First-principles data

When a Cr_C center in fluoranil (No. 14) is calculated with r2SCAN+rVV10, against HSE06's band edges, the position of the defect's donor level below E_CBM is 1.79 eV, the defect acceptor level above the valence band edge is 2.49 eV and the depth of the defect's deepest level from the nearer band edge is 0.95 eV.
When an As_Te center in BaTe2O6 (No. 63) is calculated with the study of a defect (r2SCAN, against HSE06's band edges, with one trapped carrier's self-interaction removed), the energy of formation of the defect with the Fermi energy at the gap centre, in the growth limit that favours it is 1.61 eV and the E_form (lowest-energy defect site, midgap E_F, growth conditions favouring the defect) is 1.01 eV.
We ran r2SCAN on a (10-14)-oriented surface of TiCrC2 (No. 166) (remark: on (10−14), N next to Ti, H to C) and found that its r2SCAN dissociative adsorption energy of NH3 (adjacent fragments) is -0.14 eV.
When a (11-1)-oriented surface of TaNb5C4 (No. 12) is calculated with r2SCAN, the WF is 3.4 eV.
We ran r2SCAN+U on Mg2MnWO6 (No. 146) and found that its theoretical density is 5.86 g/cm3 and its signed distance to the hull of all other phases (positive above) is 17 meV/atom.
When TcAl15C8 (No. 156) is calculated with HSE06, the calculated band gap is 0.0 eV.
We ran r2SCAN+rVV10 on a (210)-oriented surface of BaAg2Te2 (No. 62) and found that its surface energy γ is 0.6 J m-2.
We ran r2SCAN on RbNbSBr4 (No. 85) and found that its B_0 is 10 GPa.
When BaSn2O3 (C2/c) is calculated with r2SCAN (on a learned potential's structures, which DFT didn't relax again where its forces were small, with any size correction from that potential's own relaxations) (remark: here with no correction for the supercell's size), the E_m (Cu_i, lowest-barrier path) is 0.961 eV.
We ran r2SCAN on Sr2Hf3O8 (No. 12) and found that its net magnetic moment μ is 0.0 μ_B/atom.
We ran r2SCAN+rVV10 on a (310)-oriented surface of HgCd3Te4 (No. 215) and found that its surface energy γ is 0.4 J m-2.
When TlAg7B24O40 (No. 1) is calculated with an optimally tuned hybrid (PBE-based), the optimally tuned α_SR is 43.5 % and the quadratic spread of the Wannier function used to tune the functional is 0.71 Å².
When a (10-14)-oriented surface of Li2Ta4O11 (No. 167) is calculated with r2SCAN, the surface energy γ is 1.1 J m-2.
We ran r2SCAN on a neutral V_O center in BYNO (No. 225) and found that its change in total cell magnetization due to one vacancy is 0.00 μ_B.
We ran r2SCAN on CaGeO3 (C2/c) and found that its degree of elongation of the equilibrium particle shape is 1.25, its equilibrium morphology flatness is 1.14, its area fraction of the dominant facet family in the Wulff shape is 26 %, its weighted surface energy of the Wulff shape is 0.839 J m-2, its formation energy of a 5 nm nanoparticle is -2.399 eV/atom and its degree of sphericity of the equilibrium crystal habit is 0.91.
We ran r2SCAN on a (010)-oriented surface of SrYAgSe3 (No. 63) and found that its surface energy γ is 0.6 J m-2.
When CuAsTe (No. 62) is calculated with HSE06 with spin-orbit coupling, the calculated band gap is 0.0 eV.
When La4AuCl3 (No. 139) is calculated with r2SCAN+rVV10, the net magnetic moment μ is 0.0 μ_B/atom.
We ran r2SCAN on a (201)-oriented surface of Ho2CdGe2 (No. 127) and found that its WF is 3.8 eV.
We ran r2SCAN on a (001)-oriented surface of Fe2CoAl4 (No. 12) (remark: on (001), with the saddle 0.38 eV below the gas) and found that its dissociative adsorption barrier of gas-phase NH3 (r2SCAN) is 0.00 eV.
When a (20-21)-oriented surface of Zr2AlC MAX phase is calculated with PBEsol, the surface energy γ is 1.9 J m-2.
When ε-Ti2N (P42/mnm) is calculated with r2SCAN, the formation energy per atom is -1.5 eV/atom. Measurements on Ti2N (P42/mnm) find a formation enthalpy of -397.4 kJ/mol, or -1.373 eV/atom (handbook value quoted as experimental).
When Nd4Cu2O7 (No. 12) is calculated with r2SCAN, the ΔE for the lowest-energy site swap of two unlike atoms is 2.66 eV.
When a Pd_i center in hexagonal zinc telluride (No. 186) is calculated with the study of a defect in DD-RSH-CAM (with r2SCAN+rVV10's lattice and size correction), the DD-RSH-CAM donor ionization energy is 2.63 eV and the DD-RSH-CAM energy separation between the deepest defect level and the nearer of the VBM and CBM is 0.20 eV.
We ran r2SCAN on the (1-11) surface of Ag8Cd15Ga8GeS32 (P1) and found that its surface energy γ is 0.4 J m-2.
We ran r2SCAN on TlAlTe2 (No. 140) and found that its mean atomic volume is 32 A^3/atom.
When a (210)-oriented surface of ScZr2Si2 (No. 127) is calculated with r2SCAN+rVV10, the surface energy γ is 2.2 J m-2.
When strontium lutetium oxide (No. 62) is calculated with HSE06, the mean atomic volume is 14 A^3/atom.
When GdY3Te4I4 (Cmm2) is calculated with HSE06, the calculated E_g (direct) is 2.12 eV and the calculated band gap including spin-orbit coupling is 1.83 eV.
We ran r2SCAN, against HSE06's band edges on a Mn_Si center in Zn2Si2SbAs3 (No. 5) and found that its defect acceptor level above the valence band edge is 0.24 eV and its depth of the defect's deepest level from the nearer band edge is 0.51 eV.
We ran r2SCAN+rVV10 on Sc3Ga5 (No. 62) and found that its mean atomic volume is 18 A^3/atom.
We ran HSE06 on Ba7SrTi8O24 (No. 107) and found that its calculated band gap is 3.3 eV.